- O4 Os1 [I-42m, #121], pressurized to 4 GPa: rev-vdW-DF2 atomic volume 13.4 Å^3/atom; vs expt.: O4 Os1 (C2) at ambient pressure: volume 16.43 Å³/atom (diffraction)
- F6 Mg1 Tc1 [R-3, #148], pressurized to 10 GPa: GGA-PBEsol atomic volume 10.6 Å^3/atom
- C42F28 [P-1]: r²SCAN+D3(BJ) atomic volume 12.1 Å^3/atom
- Cd2 Hg1 La4 Si4 Zn1 [C2, #5]: r²SCAN atomic volume 24.4 Å^3/atom
- As1 B7 N3 P3 [Imm2, #44], under uniaxial strain of +0.8% in the [001] direction: PET-OMAD-S+D3(BJ) (machine-learned potential) atomic volume 9.1 Å^3/atom
- Ni3In [P63/mmc], -0.8% uniaxial strain along [0001]: r²SCAN atomic volume 12.6 Å^3/atom
- Ga4AlN2As3 [R3m], -1% biaxial strain in the (0001) plane: GGA-PBEsol atomic volume 17.4 Å^3/atom
- Co2 Fe1 Pt3 [Cm, #8]: HSE atomic volume 14.0 Å^3/atom
- Bi1 Sc1 Te3 [P-1, #2]: GGA-PBEsol atomic volume 32.3 Å^3/atom
- Al1 B5 V4 [Amm2, #38], pressurized to 4.5 GPa: GGA-PBEsol atomic volume 9.2 Å^3/atom
- N1 S2 [Im-3, #204]: HSE06+D3(BJ) atomic volume 20.3 Å^3/atom
- Ce1 Co1 Ir1 Si2 [I-4m2, #119]: GGA-PBEsol atomic volume 15.6 Å^3/atom